Calculated properties

At the vdW-DF-C09 level, Sc2RuPt (Fm-3m) shows an incompressibility of 165 GPa. As measured, InSe (rhombohedral, R3m) has a smallest direct gap of 1.35 eV. According to HISS, indium monoselenide (No. 12) (remark: doubtful: the k-points may have missed a band edge, or a crossing of bands) has a computed Eg^dir of 2.425 eV. According to LAK, BaCa₂CdSnZn₂ (No. 160) (remark: doubtful: it includes the strain energy of another functional's geometry) has a formation energy from the elements of -0.31 eV/atom. At the WC level, Ge₆PbSi (No. 82) (-2.25% biaxial strain in the (110) plane) shows an electronic density of states near the Fermi level (within about 0.2 eV) of 0.028 states/eV per atom. According to PBEsol, KNaNb2Se6 (Cmm2) has a volume of 25.4 A^3/atom. At the PBEsol level, Cs2MoI6 (P-3m1) (on the lattice of Cs2UI6) shows an electronic density of states near the Fermi level (within about 0.2 eV) of 0.600 states/eV per atom, a spin polarization near the Fermi level of 99.97 % and a highest spin magnetic moment among all atomic sites of 1.549 μ_B. In experiments on unstrained Nb3Ge (A15, Pm-3n), the band gap is 0 eV (a metal, no gap). According to HSE06, A15 Nb3Ge (Pm-3n) (-1.5% biaxial strain in the (111) plane, other dimensions held) has a computed VBM–CBM gap of 0.00 eV. According to CHGNet 0.3.0 (machine-learned potential), CaH₆IrNa (No. 129) (-0.8% biaxial strain in the (001) plane) has an energy difference ΔE with respect to the unstrained lattice of 0.136 meV per atom and a direction-averaged in-plane stress σip (positive for tension) of -0.243 GPa. According to rVV10, CdI2-type nickel dioxide (-1.6% uniaxial strain along [1-100]) (remark: doubtful: it relaxed to a cell whose proportions differ from the given one's by over 8%) has a hole effective mass (harmonic mean over directions) of 3.055 m₀, an energy difference ΔE with respect to the unstrained lattice of 2.487 meV per atom and a stress along the uniaxial loading direction (positive for tension) of -4.967 GPa. According to LDA, Mn₃NbTi₂ (No. 123) has a volume of 12.7 A^3/atom. At the r2SCAN level, CGe₃Sn₆ (No. 160) shows a density ρ of 5.693 g/cm^3, a mean nearest-neighbour distance of 2.506 angstrom, a lattice parameter a of 4.249 angstrom, a c-axis lattice parameter of 52.74 angstrom and a d_avg (Sn site to first-shell neighbours) of 2.648 angstrom. At the r2SCAN level, NaLiSn2Cl6 (R3) (remark: without LO-TO splitting) shows a highest phonon wavenumber at q = 0 (without LO–TO splitting) of 274 cm-1. According to r2SCAN, Co₆Fe₃Ni₂Pd₄ (No. 8) (Cm order with 33% unlike pairs) (remark: doubtful: it includes the strain energy of another functional's geometry) has a formation energy from the elements of 0.08 eV/atom. At the GW (G0W0 from r2SCAN) level, AlGaInSb₃ (No. 8) (+3% uniaxial strain along [001], other dimensions held) shows a computed VBM–CBM gap of 0.86 eV. At the PET-MAD-S 1.6 (machine-learned potential) level, BiCuIn₂Se₂ (No. 119) shows a volume of 28.7 A^3/atom. At the HSE06 level, Co₃FePt (No. 11) (-0.75% biaxial strain in the (001) plane) shows a magnetization M of 1.90 μB per atom. Measurements on Co3Mo (P63/mmc) find a volume of 11.69 Å³/atom (diffraction). According to r2SCAN, Co₃Mo (No. 166) has a volume of 11.3 A^3/atom. At the r2SCAN+rVV10 level, Br₆RuTi (No. 162) (+1% biaxial strain in the (0001) plane, other dimensions held) shows a computed VBM–CBM gap of 0.85 eV. According to TASK, Ga2GeTe (Fdd2) (I-42d order) has a computed VBM–CBM gap of 1.21 eV. At the r2SCAN+SOC level, TlYbBr3 (Pm-3m) shows a volume of 34.6 A^3/atom. At the HSE06+D3 level, sulphur (No. 15) (at 6 GPa) shows a distance from sulfur to the furthest atom in its first coordination sphere of 2.049 angstrom and a relative change in volume ΔV/V0 of -28.19 %. At the HSE06 level, Ni2AgSb (P4/mmm) shows an electronic density of states near the Fermi level (within about 0.2 eV) of 0.360 states/eV per atom, a ⟨vF⟩ of 7.831 10⁵ m/s, a GH of 38.24 GPa, an isotropic Young's modulus in the Voigt–Reuss–Hill (VRH) scheme of 105.1 GPa, an elastic stiffness coefficient c11 of 220.2 GPa and an elastic stiffness coefficient c12 of 71.75 GPa. At the MS-B86bl level, MoPt₃ (No. 59) shows an electronic density of states near the Fermi level (within about 0.2 eV) of 0.674 states/eV per atom. At the r2SCAN level, Cl₄Cs₂Pb (No. 12) (remark: without LO-TO splitting) shows a highest phonon wavenumber at q = 0 (without LO–TO splitting) of 198 cm-1. According to SevenNet-l3i5 (machine-learned potential), GdSbSO2 (Cm) has a formation energy from the elements of -1.83 eV/atom. When Na2O (Fm-3m) is measured, the formation enthalpy is -414.22 kJ/mol (298.15 K). According to HSE06, disodium oxide (No. 186) has a formation energy from the elements of -1.10 eV/atom. In the lab, CdSO4 (Pmn21) shows a formation enthalpy of -933.2 kJ/mol (powder, standard thermochemical table). According to r2SCAN, α-CdSO4 (Pmn21) (remark: doubtful: it includes the strain energy of another functional's geometry) has a formation energy from the elements of -1.57 eV/atom. According to PBEsol, Cu₅Ti₃ (No. 65) has a computed VBM–CBM gap of 0.00 eV. According to PET-OMat-S (machine-learned potential), Co₃Ga₂Zn₂ (No. 166) (remark: without LO-TO splitting) has a highest phonon wavenumber at q = 0 (without LO–TO splitting) of 254 cm-1. According to rVV10, C₁₀H₆O₂ (No. 2) (at 0.5 GPa) has an average electron effective mass of 2.05 m₀. At the r2SCAN level, La6FeCoSn2 (I4mm) shows an electronic density of states near the Fermi level (within about 0.2 eV) of 0.599 states/eV per atom. According to r2SCAN, AgCu₂InNi₂ (No. 187) has an electronic density of states near the Fermi level (within about 0.2 eV) of 0.491 states/eV per atom.